PdGeSe4, nanosheet | TASK | calculated largest E_g near the Fermi energy: 0.812 eV | calculated highest occupied to lowest unoccupied eigenvalue gap: 0.812 eV
CaFeTaO5 [C2/c] | DFT (PBEsol) (remark: doubtful) | calculated largest E_g near the Fermi energy: 1.196 eV | calculated highest occupied to lowest unoccupied eigenvalue gap: 1.196 eV
sanmartinite (ZnWO4) | HSE06 hybrid DFT | calculated largest E_g near the Fermi energy: 4.385 eV | calculated highest occupied to lowest unoccupied eigenvalue gap: 4.385 eV
Sn5Ge3O8 [Pmm2, no. 25] | rev-vdW-DF2 | calculated largest E_g near the Fermi energy: 0.524 eV | calculated highest occupied to lowest unoccupied eigenvalue gap: 0.524 eV
CaZrO3 [R-3, no. 148], point defect Cl_O, 1 of 18 replaced | r2SCAN+D3(BJ) | calculated largest E_g near the Fermi energy: 4.657 eV | calculated highest occupied to lowest unoccupied eigenvalue gap: 0.000 eV
GaAl5N5P [Cm, no. 8], point defect C_N (site 2 of 5), 1 of 15 replaced | HSE06 hybrid DFT (remark: doubtful) | calculated largest E_g near the Fermi energy: 1.121 eV | total spin magnetic moment of the cell: 0.000 μB | largest atomic spin magnetic moment: 0.000 μB
wurtzite MgSe [P63mc] | HSE06@PBE | calculated largest E_g near the Fermi energy: 3.641 eV | calculated highest occupied to lowest unoccupied eigenvalue gap: 3.641 eV [observed: MgSe (zinc blende, F-43m): band gap = 4.05 eV (300 K)]
AuAlClBr3, point defect S_Br (site 2 of 3) in a sheet, 1 of 18 replaced | HSE06 hybrid DFT | calculated largest E_g near the Fermi energy: 2.719 eV | calculated highest occupied to lowest unoccupied eigenvalue gap: 1.632 eV | total spin magnetic moment of the cell: 1 μB | largest atomic spin magnetic moment: 0.440 μB
β-MgMoO4 [C2/m] | DSH | calculated largest E_g near the Fermi energy: 6.846 eV | calculated highest occupied to lowest unoccupied eigenvalue gap: 6.846 eV [observed: optical gap = 4.97 eV (the energy at which the edge's Urbach tails converge, from 100 to 500 K, by optical absorption, on a single crystal)]
Sc2Te3 [Immm, no. 71], point defect V_Sc[0], calculated in a cell of 45 atoms | HSE06 hybrid DFT (remark: doubtful) | calculated largest E_g near the Fermi energy: 0.243 eV | calculated highest occupied to lowest unoccupied eigenvalue gap: 0.000 eV
2H-ScCuO2, point defect Gd_Sc, 1 of 8 replaced | HISS | calculated largest E_g near the Fermi energy: 4.137 eV | calculated highest occupied to lowest unoccupied eigenvalue gap: 4.137 eV | total spin magnetic moment of the cell: 7 μB | largest atomic spin magnetic moment: 6.843 μB [observed: undoped ScCuO2 (3-layer polytype, R-3m): optical gap = 3.88 eV (powder, UV-vis absorption spectra)]
PtSi3As2 [P1, no. 1], point defect Au_Pt (site 2 of 2), 1 of 6 replaced | r2SCAN meta-GGA | calculated largest E_g near the Fermi energy: 0.351 eV | calculated highest occupied to lowest unoccupied eigenvalue gap: 0.000 eV